DFT results

1. Mg4PtSi2 (R-3m): r²SCAN mean interband ε2 from 800 to 2500 nm 16
2. Ti4CoNi (P4/mmm): r²SCAN plasma frequency 4.14 eV, rms Fermi velocity 3.63 ×10⁵ m/s, resistivity times mean free path 10.9 ×10⁻¹⁶ Ω m², lowest plasma frequency 3.37 eV, highest plasma frequency 4.48 eV, resistivity times mean free path along best axis 9.36 ×10⁻¹⁶ Ω m²
3. Mn3Fe2SiC (Cmcm): r²SCAN mean Bader charge (Mn) 0.54 e, mean Bader charge (Fe) 0.08 e, mean Bader charge (Si) -0.42 e, mean Bader charge (C) -1.37 e
4. ZrCo3Al2 (P4/mmm): r²SCAN volume 13 Å³ per atom
5. Na2InAlF6 (R3): HSE06 theoretical least direct gap 4.95 eV, theoretical band gap with spin-orbit coupling 4.66 eV
6. Sr2GaSn (P21/m): r²SCAN nearest neighbours (Ga–Sn) 2.81 Å, nearest neighbours (Sr–Ga) 3.38 Å
7. IrGe (Pnma): r²SCAN permittivity at 633 nm (ε1) 9.0, permittivity at 633 nm (ε2) 15
8. Rb2SrMnBr6 (Fm-3m): r2SCAN+U+rVV10 shifted to the HSE06 gap onset of direct absorption at 10 per μm 5.66 eV, direct absorption at 589 nm 0.00 per μm, efficiency of an ideal solar cell 0.5 μm thick by direct absorption 0.0 %
9. Pd5P (C2/m): r²SCAN resistivity times mean free path along worst axis 14.2 ×10⁻¹⁶ Ω m²
10. BaBi3Fe3TiO12 (R3): r2SCAN+U energy above hull 20 meV/atom, density 7.64 g/cm³, formation energy with spin-orbit coupling -1.918 eV/atom
11. In3VO7 (Cmcm): r²SCAN bulk over shear modulus 2.45, longitudinal sound speed 6.38 km/s, transverse sound speed 3.28 km/s, mean sound speed 3.67 km/s, Debye temperature 478 K, minimum lattice thermal conductivity 1.4 W/(m K)
12. C11H7ClFN3O (Cc): r2SCAN+rVV10 volume 10 Å³ per atom; vs experimental value: volume 11.00 Å³/atom (120 K, diffraction)